Simulation summary

- trigonal GaInP2 (P3m1, No. 156): DFT-PBE volume per atom 24 A^3/atom
- hexagonal NbTa3C4 (P-6m2, No. 187): DFT-r2SCAN E_f -0.6 eV/atom
- Hf3CN2 (P-3m1): DFT-PBE DOS near EF (about ±0.2 eV) 0.271 states/eV per atom
- hexagonal indium phosphide (P-6m2, No. 187): DFT-PBEsol D_calc 5.750 g/cm^3, mean distance to the closest neighbouring atom 2.767 Å, lattice constant a 3.778 Å, c lattice constant 3.407 Å, minimum In–neighbor distance d_min 2.767 Å [measured: InP (cubic, F-43m): density = 4.79 g/cm³]
- MoSSe, nanosheet, uniaxial strain of +0.8% in the sheet plane, transverse to the shortest primitive vector: MACE-MPA-0 (machine-learned potential) ΔE vs. the undeformed cell 0.782 meV atom⁻¹, uniaxial membrane stress (negative in compression) 1.012 N/m
- trigonal Hg4S3Se (P3m1, No. 156): DFT-PBE E_f -0.1 eV/atom
- cubic PtCo (Pm-3m, No. 221): r²SCAN+rVV10 DOS near EF (about ±0.2 eV) 0.777 states/eV per atom, spin polarisation of the electronic states near the Fermi level -77.52 %, maximum site-projected spin moment 2.212 Bohr magnetons [measured: PtCo (P4/mmm): ordered moment = 1.7 μB (powder, for Co, neutron diffraction)]
- trigonal Ga4TeSe3 (P3m1, No. 156): rev-vdW-DF2 (remark: doubtful: it includes the strain energy of another functional's geometry) E_f -0.5 eV/atom
- YRh3C (Pm-3m), +3% uniaxial strain along [111], other dimensions held: DFT (LDA) ΔE vs. the undeformed cell 12.98 meV atom⁻¹, uniaxial normal stress (compression negative) 9.700 GPa
- Ta3NbRu4 (I4/mmm), at 16 GPa: PBE+SOC DOS near EF (about ±0.2 eV) 0.861 states/eV per atom
- rhombohedral TiSi3O8 (R-3m, No. 166), 38% unlike-species pairs, R-3m ordering: DFT-PBEsol volume per atom 19 A^3/atom
- MnFe5Ni6 (P4/mmm), -3% biaxial strain in the (001) plane: DFT-PBEsol lattice constant a 2.385 Å, c lattice constant 21.86 Å, D_calc 9.162 g/cm^3, mean distance to the closest neighbouring atom 2.385 Å, shortest Mn–neighbor distance in the first coordination shell 2.385 Å, maximum first-shell Mn–neighbour separation r_max 2.462 Å
- rhombohedral HgCdSSe (R3m, No. 160): DFT-r2SCAN (remark: doubtful: it includes the strain energy of another functional's geometry) E_f -0.5 eV/atom
- Cu3Hg3P4 (P-43m): PBE+D3(BJ) (remark: doubtful: it includes the strain energy of another functional's geometry) E_f 0.3 eV/atom
- A15 triniobium aluminide: DFT-r2SCAN volume per atom 17 A^3/atom
- ScBN2 (P3m1): DFT-PBE ε(0) 255
- orthorhombic SiSn (Fmmm, No. 69), -3.6% (010) biaxial strain: PET-OMat-S (machine-learned potential) lowest optical phonon frequency at Γ (imaginary shown as negative) 66.03 cm⁻¹
- orthorhombic silicon diselenide: r²SCAN+D3(BJ) maximum first-shell Si–neighbour separation r_max 2.281 Å
- rocksalt scandium monosulfide, +0.75% (110) biaxial strain: DFT-PBEsol DOS near EF (about ±0.2 eV) 0.513 states/eV per atom, average vF 7.409 10⁵ m/s, ΔE vs. the undeformed cell 1.003 meV atom⁻¹, mean biaxial stress (tension positive) 1.407 GPa
- hexagonal indium nitride, under uniaxial strain of +0.8% in the [0001] direction: DFT-PBEsol ΔE vs. the undeformed cell 0.460 meV atom⁻¹, uniaxial normal stress (compression negative) 1.431 GPa
- cubic MoCo (Pm-3m, No. 221): r²SCAN+rVV10 (remark: not the ground state; doubtful) volume per atom 13 A^3/atom
- orthorhombic NiS3 (Pmmm, No. 47): DFT-r2SCAN (remark: doubtful: it includes the strain energy of another functional's geometry) E_f 0.1 eV/atom
- tetragonal Zr2HfBa3O9 (P4/mmm, No. 123): WC (remark: doubtful: it includes the strain energy of another functional's geometry) E_f -3.4 eV/atom
- SiGe (R-3m): DFT (LDA) calculated smallest direct gap 0.241 eV